Simulation summary

[PBEsol] γ-CuBr in F-43m, +3% biaxial strain in the (001) plane, other dimensions held: energy relative to the unstrained cell = 12.34 meV/atom, mean in-plane stress, positive in tension = 2.956 GPa
[r²SCAN+D3(BJ)] ScIn2P2As in P-6m2, #187: lattice constant a = 4.417 Å, lattice constant c = 9.803 Å, density = 4.125 g/cm³, mean distance to the nearest neighbour = 2.551 Å
[PBE] CuCo2Pd in P4mm, #99: density of states within about 0.2 eV of the Fermi level = 0.901 states/eV per atom, mean Fermi velocity = 3.252 10⁵ m/s, spin polarisation near the Fermi level = -60.96 %, largest spin moment on one atom = 1.785 μB
[PBE] Cu2AgZn in Fm-3m, #225: density of states within about 0.2 eV of the Fermi level = 0.298 states/eV per atom, mean Fermi velocity = 12.18 10⁵ m/s, elastic constant C11 = 109.5 GPa, elastic constant C12 = 113.7 GPa, elastic constant C44 = 56.48 GPa
[PW91] SbI3, sheet (remark: without LO-TO splitting): top optical phonon = 177 cm⁻¹
[MACE-MPA-0 (machine-learned potential)] NbP in I41md: elastic constant C44 = 97.80 GPa, Poisson's ratio (Hill average) = 0.271, longitudinal speed of sound in a polycrystal = 7.242 km/s, transverse speed of sound in a polycrystal = 4.058 km/s, elastic Debye temperature = 538.8 K [experiment: C44 109 GPa (tetragonal non-centrosymmetric, single crystal, 77 K, ultrasound pulse-echo)]
[RPBE] YGaAl2N4 in P-42m, #111, [110], [001] shear strain component = +1.8%: mean electron mass = 0.24 electron masses
[PBEsol] KNbO3 in Amm2, started as Amm2: volume = 12.8 Å³ per atom [experiment: volume 12.94 Å³/atom (diffraction)]
[revPBE] Sn3Ge2C in P3m1, #156: density of states within about 0.2 eV of the Fermi level = 0.315 states/eV per atom
[GFN1-xTB (tight binding)] AlB5N6 in Cm, +1.6% biaxial strain in the (001) plane: energy relative to the unstrained cell = 7.718 meV/atom, mean in-plane stress, positive in tension = 11.08 GPa
[PBE] PbLaScO4 in I4mm, -1.5% uniaxial strain along [001]: theoretical band gap = 2.17 eV
[PBEsol] Cu2CdSnO4 in P-3m1, +1.5% biaxial strain in the (0001) plane: strain normal to the (0001) plane = -1.116 %
[LDA] ordered Cd0.5Zn0.5S0.5Se0.5 in P3m1, #156, under uniaxial strain of -2.4% in the [0001] direction: mean transverse strain = 0.752 %
[GFN1-xTB (tight binding)] PbBi2Te4 in I-4m2, #119: volume = 32.3 Å³ per atom
[PBE0@PBE] Sb2Se3 (antimony selenide) in Pnma, #62, under biaxial strain of +2% in the (100) plane: theoretical band gap = 1.92 eV [experiment: unstrained Sb2Se3 (orthorhombic, Pnma): band gap 1.2 eV (0 K, approximate)]
[r²SCAN] HfVO4 in P4/mmm, #123: volume = 9.8 Å³ per atom
[r²SCAN] stishovite (silica): density = 4.266 g/cm³, mean distance to the nearest neighbour = 1.762 Å, lattice constant a = 4.183 Å, lattice constant c = 2.673 Å, shortest distance from Si to another atom = 1.762 Å [experiment: density 4.2874 g/cm³ (stishovite, tetragonal, X-ray), a = 4.18, c = 2.667 Å (diffraction)]
[PBEsol] ordered Ca0.5Sr0.5TiO3 in P4/mmm, #123 (remark: without LO-TO splitting): top optical phonon = 823 cm⁻¹
[LAK] Co2Al5 in P63/mmc, #194, under biaxial strain of +3% in the (0001) plane: density of states within about 0.4 eV of the Fermi level = 0.289 states/eV per atom
[rev-vdW-DF2] TaSiCSn in P3m1: density = 8.509 g/cm³, mean distance to the nearest neighbour = 2.271 Å, lattice constant a = 3.144 Å, lattice constant c = 23.23 Å, mean distance from the Ta site to its first shell of neighbours = 3.007 Å
[PBE] W2MoSi6 in C222, #21, under biaxial strain of +2.4% in the (001) plane: longest distance from W to its first shell of neighbours = 2.751 Å, strain normal to the (001) plane = -1.476 %
[LDA] Zr2InC MAX phase, biaxially strained by +2% in the (0001) plane, cell otherwise fixed (remark: doubtful: the average over energy may be far from the value at the Fermi level itself, and can even change the other way): density of states within about 0.2 eV of the Fermi level = 0.292 states/eV per atom
[rev-vdW-DF2] Al2In2N3As in P3m1, #156: volume = 16.0 Å³ per atom
[HSE06@PBE] ordered Sn0.25Si0.25Ge0.5O2 in C2/c, #15: theoretical band gap = 3.78 eV
[PBE] ordered Mg0.2Zn0.8O in R3m, #160, under biaxial strain of -1.5% in the (0001) plane: volume = 12.1 Å³ per atom
[HSE06@PBE] HfCl4 (hafnium tetrachloride) in P2/c, #13: theoretical smallest direct gap = 5.486 eV
[PBEsol] FeCoNi in Imm2, #44, under uniaxial strain of +1% in the [100] direction: volume = 10.7 Å³ per atom
[GFN1-xTB (tight binding)] ordered Si0.5Ge0.5 in Pmma, #51: volume = 23.1 Å³ per atom
[r²SCAN] RbCdF3 (rubidium cadmium fluoride) in Pm-3m, #221, under biaxial strain of -0.75% in the (110) plane: theoretical band gap = 3.77 eV
[PET-OMat-S (machine-learned potential)] YScAlN3 in Cm, #8: lowest optical phonon at the zone centre (negative if imaginary) = 100.5 cm⁻¹
[rev-vdW-DF2] orthorhombic germanium telluride, [001], [010] shear strain component = +4.5%: mean distance to the nearest neighbour = 2.866 Å, shortest distance from Ge to its first shell of neighbours = 2.866 Å, longest distance from Ge to its first shell of neighbours = 3.280 Å
[PET-OMat-S (machine-learned potential)] AlSb in F-43m: shear modulus (Hill average) = 28.39 GPa, Young's modulus (Hill average) = 71.44 GPa, elastic constant C11 = 75.28 GPa, elastic constant C12 = 36.28 GPa, elastic constant C44 = 36.51 GPa, Poisson's ratio (Hill average) = 0.258 [experiment: shear modulus 31.9 GPa, Young's modulus 79.4 GPa (zincblende, isotropic polycrystal average), C11 87.69 GPa (single crystal, 298 K), C12 44.2 GPa (ZnS type, single crystal, adiabatic), C44 41.5 GPa (300 K), Poisson's ratio 0.33 (zincblende)]